GGA-PBEsol run on dolomite CaMgC₂O₆ (space group R3̄), under an applied pressure of 3 GPa finished: calculated bandgap energy = 5.1 eV
GGA-PBE run on tetragonal strontium dicarbide (space group I4/mmm), -1% uniaxial deformation along [110] finished: calculated Eg (direct) = 2.420 eV
GGA-PBEsol run on 2H-LiNbS₂, -1.5% uniaxial deformation along [0001] (remark: without LO-TO splitting) finished: highest-frequency Γ mode without LO–TO splitting = 481 cm⁻¹
GGA-PBEsol run on LiAlSi (space group F-43m), at 10 GPa finished: mean atomic volume = 15 Å^3/atom [expt.: LiAlSi (F-43m) at ambient pressure: volume 17.38 Å³/atom (diffraction)]